Benchmark for TaNi2Te2 (Pnma)

Volume. Calculations give 20.72 Å³/atom with PBE, 19.55 Å³/atom with r2SCAN+D3(BJ), 20.78 Å³/atom with r2SCAN, 20.25 Å³/atom with optB88-vdW, 19.77 Å³/atom with r2SCAN+rVV10 and 20.54 Å³/atom with rVV10. Measurements give 19.68 Å³/atom (diffraction).